Calculated properties

At the rVV10 level, In2TeSe (space group P1) shows an average volume per atom of 31.0 A^3/atom. According to PBEsol, Li2InGaTe4 (space group I-42m) has an average volume per atom of 30.5 A^3/atom. According to PBEsol, Na3TeF (space group Pm-3m) has an average volume per atom of 20.3 A^3/atom. According to r²SCAN, MgZn4Te5 (space group R-3m) has an average volume per atom of 24.1 A^3/atom. According to optB86b-vdW, AuPS2 (space group Pm) has an average volume per atom of 21.9 A^3/atom. When unstrained Ba2SnO4 (I4/mmm) is measured, the volume is 16.17 Å³/atom (diffraction). According to TM, K2NiF4-type Ba2SnO4 ((001) in-plane biaxial strain of -0.8%) has an average volume per atom of 16.3 A^3/atom. At the PBEsol level, Ga4N3P (space group Cm) shows an average volume per atom of 13.3 A^3/atom. Experimentally, NiSn (P63/mmc) has a volume of 18.18 Å³/atom (diffraction). At the SOGGA level, NiSn (space group P6_3/mmc) shows an average volume per atom of 16.6 A^3/atom.